Simulation summary

- MnS (P63/mmc): CHGNet 0.3.0 (machine-learned potential) (remark: not the ground state; doubtful: it relaxed to a cell whose proportions differ from the given one's by over 8%) bulk modulus 151 GPa; vs observed: MnS (Fm-3m): bulk modulus = 74 GPa (powder, X-ray diffraction in a diamond anvil cell)